crystal	space group	system	method	remark	result	measured
half-Heusler TiCoSb	-	-	PET-MAD-S 1.6 (machine-learned potential)	-	volume per atom 16.6 Å3/atom	-
ScLaCuGa	F-43m	-	rVV10	-	E_form -0.33 eV atom⁻¹	-
Sr3GaO	Pm-3m	-	DFT-LDA	-	VRH Poisson's ratio 0.289; longitudinal sound velocity vl (polycrystalline) 4.163 km/s; transverse elastic wave velocity in the polycrystal 2.267 km/s; Debye temperature derived from elastic moduli 257.3 K	-
RbNaCdS₂	I-4m2	-	HSE03	-	computed direct gap Eg,dir 2.358 eV	-
Ti₂Se	P6₃/mmc	-	r²SCAN	-	ρ 5.513 g/cm3; average nearest-neighbour interatomic distance 2.592 Å; a 3.284 Å; lattice parameter c 11.27 Å; ⟨d⟩ from the Se site to its 6 NNs 2.592 Å	-
NiSnF6	R-3	-	GGA-PBEsol	-	lowest zone-centre optic mode frequency (negative when imaginary) 123.1 cm^-1	-
CaNiGa₆	P4/mmm	using the CaAuGa₆ cell parameters	PBEsol+DMFT	-	computed electronic band gap 0.00 eV	-
ZnTa2O6	P42/mnm	-	MACE-MPA-0 (machine-learned potential)	-	B0 182 GPa	-
Cs₂SrSn₂Se₂S₂	C2/m	-	PET-MAD-S 1.6 (machine-learned potential)	-	Debye temperature derived from elastic moduli 159.8 K	-
Ba₃Be₃AsP₂H₃	R3	-	r²SCAN	without LO-TO splitting	highest Γ-point phonon frequency 1522 cm^-1	-
Ga₂Al₂B₃Sb₇	I-4m2	-	r²SCAN	-	computed electronic band gap 0.18 eV	-
HfGaZn	Imma	-	DFT-LDA	-	volume per atom 15.5 Å3/atom	-
Na₂AuCoO₄	Cm	under biaxial strain of -0.75% in the (100) plane	HSE12s	-	computed electronic band gap 4.02 eV	-
KGaSi	P6₃/mmc	-	HSE12s	-	computed electronic band gap 0.64 eV	-
PbSnAs2	I-42d	-	DFT-LDA	-	lowest zone-centre optic mode frequency (negative when imaginary) 33.43 cm^-1	-
Al5As4Sb	R3m	-	WC	-	E_form -0.39 eV atom⁻¹	-
Pb₂SnBr₆	R-3m	-	DFT-LDA	-	C13 13.84 GPa; C33 21.25 GPa; C44 8.57 GPa; VRH Poisson's ratio 0.314	-
AlInGa2S4Se2	P1	+0.8% uniaxial strain along [010]	r²SCAN	-	lowest zone-centre optic mode frequency (negative when imaginary) 45.91 cm^-1	-
Ti₂CoAl₃	R-3m	-	GGA-PBEsol	-	B0 141 GPa	-
Cs₂KZrOCl₅	I4mm	-	r²SCAN	-	volume per atom 31.0 Å3/atom	-
In₂Se	P-3m1	-	WC	-	density of states N(E) averaged over approximately EF ± 0.2 eV 0.304 states/eV per atom; avg. Fermi velocity vF 7.968 10⁵ m/s	-
BGa₃Al₄N₈	P3m1	-	DD-PBE0	-	computed electronic band gap 4.81 eV	-
YTaO₄	I4₁/amd	using the YVO₄ cell parameters	r²SCAN	-	average nearest-neighbour interatomic distance 1.885 Å; ⟨d⟩ from the Ta site to its 4 NNs 1.821 Å	-
CuAt	F-43m	-	HSE	-	E_form -0.48 eV atom⁻¹	-
Li₂CaI₄	C2/m	-	GGA-PBEsol	-	electron effective mass 0.74 mₑ	-
In₄P₃N	P-43m	-	r²SCAN	-	ρ 5.142 g/cm3; average nearest-neighbour interatomic distance 2.357 Å; a 5.676 Å; average distance d_avg from P to the 4 nearest atoms 2.534 Å; average distance d_avg from N to the 4 nearest atoms 2.251 Å	-
GaAl₂N₃	I-4m2	-1.5% uniaxial deformation along [001]	r²SCAN	-	computed electronic band gap 3.85 eV	GaAl2N3 (alloy, P63mc): band gap = 4.87 eV (film, optical transmittance and reflectance)
SbN₉	R-3	under an applied pressure of 6 GPa	HSE06+D3(BJ)	without LO-TO splitting	highest Γ-point phonon frequency 2307 cm^-1	-
SrO	P6₃/mmc	-	r²SCAN	-	ρ 4.211 g/cm3; average nearest-neighbour interatomic distance 2.471 Å; a 4.279 Å; lattice parameter c 5.153 Å; ⟨d⟩ from the Sr site to its 5 NNs 2.513 Å	SrO (Fm-3m): density = 4.9 g/cm³
Sn₃Pb₂Si₃	P3m1	-	optPBE-vdW	-	lowest zone-centre optic mode frequency (negative when imaginary) 28.97 cm^-1	-
In₄Al₂AsPSb₄	C2	-	r²SCAN	-	volume per atom 30.2 Å3/atom	-
Na₂CdGeSe₄	I-4	-	PET-MAD-S 1.6 (machine-learned potential)	-	Voigt–Reuss–Hill shear modulus 8.13 GPa; VRH Young's modulus 22.22 GPa; C11 50.64 GPa; C12 24.37 GPa; C13 25.43 GPa; C33 24.65 GPa	-